AgHgOBr [Pmma]
functional: DFT-HSE06
calculated direct band gap: 1.84 eV

monoclinic CoFeVO<sub>5</sub> [C2/m]
functional: r2SCAN+U
calculated direct band gap: 1.89 eV

tetragonal Ba<sub>2</sub>CrWO<sub>6</sub> [I4/mmm]
functional: DFT-r2SCAN
calculated direct band gap: 0.80 eV

rhombohedral TlBiGe<sub>3</sub>Te<sub>5</sub> [R3m]
functional: DFT-HSE06
calculated direct band gap: 0.32 eV

SrZn2OS2 [Imm2]
functional: DFT-HSE06
calculated direct band gap: 3.61 eV
theoretical density: 4.21 g/cm³
energy above the lowest-energy combination of other phases: -4 meV per atom

orthorhombic Bi<sub>2</sub>O<sub>2</sub>S [Pnma]
functional: DFT-HSE06
calculated direct band gap: 2.01 eV

monoclinic β-MoO<sub>3</sub>, spin-restricted
functional: r2SCAN+U
calculated direct band gap: 2.28 eV
experiment: MoO3 (orthorhombic alpha-MoO3, Pnma): smallest direct gap 3.2 eV (nanostructure, diffuse reflectance spectroscopy)

rhombohedral GdYb<sub>3</sub>O<sub>4</sub>F [R3m]
functional: DFT-r2SCAN
calculated direct band gap: 0.07 eV

monoclinic Ra<sub>2</sub>MgCl<sub>6</sub> [P2<sub>1</sub>/c]
functional: DFT-HSE06
calculated direct band gap: 6.55 eV

LiAlSe2 (lithium aluminum diselenide) [I-42d]
functional: DFT-HSE06
calculated direct band gap: 4.00 eV
theoretical density: 3.41 g/cm³
energy above the lowest-energy combination of other phases: -91 meV per atom
experiment: LiAlSe2 (Pna21): band gap 3.6 eV (powder, optical band gap)

cubic Rb<sub>2</sub>NaBiCl<sub>6</sub> [Fm-3m]
functional: HSEsol
calculated direct band gap: 4.81 eV
calculated E<sub>g</sub>^SOC: 3.71 eV
theoretical density: 3.32 g/cm³
energy above the lowest-energy combination of other phases: 27 meV per atom

3R-CuRhO<sub>2</sub>
functional: DFT-r2SCAN
calculated direct band gap: 1.47 eV

rhombohedral RbBiS<sub>2</sub> [R-3m]
functional: DFT-r2SCAN
calculated direct band gap: 2.07 eV

tetragonal NaLi<sub>4</sub>GaS<sub>4</sub> [I-4]
functional: HSEsol
calculated direct band gap: 3.86 eV
theoretical density: 2.25 g/cm³

CsAlCl4 [I41/a]
functional: DFT-HSE06
calculated direct band gap: 6.93 eV

orthorhombic K<sub>2</sub>Hg<sub>2</sub>O<sub>3</sub> [Pmmn]
functional: DFT-r2SCAN
calculated direct band gap: 2.42 eV

tetragonal SrMg<sub>2</sub>P<sub>2</sub> [I4/mmm]
functional: DFT-HSE06
calculated direct band gap: 1.97 eV
theoretical density: 2.92 g/cm³
energy above the lowest-energy combination of other phases: 140 meV per atom

cubic Cs<sub>2</sub>TlBF<sub>6</sub> [Fm-3m]
functional: DFT-HSE06
calculated direct band gap: 6.79 eV

rhombohedral Sm<sub>2</sub>O<sub>3</sub> [R-3c]
functional: DFT-HSE06
remark: 4f levels left out
calculated direct band gap: 5.86 eV
experiment: Sm2O3 (cubic, Ia-3): band gap 5.0 eV

tetragonal RbMnO<sub>2</sub> [I-42d]
functional: DFT-HSE06
calculated direct band gap: 0.91 eV

K2Ta3Cl9 [C2/m]
functional: DFT-HSE06
calculated direct band gap: 1.92 eV

monoclinic Be<sub>2</sub>(SO<sub>4</sub>)F<sub>2</sub> [C2]
functional: DFT-PBE
calculated direct band gap: 6.92 eV

BaSi3P2Se4 [P21]
functional: DFT-HSE06
calculated direct band gap: 2.30 eV

triclinic Cu<sub>2</sub>PtI<sub>4</sub> [P-1]
functional: HSE06+D3
calculated direct band gap: 1.67 eV
theoretical density: 7.08 g/cm³
energy above the lowest-energy combination of other phases: 56 meV per atom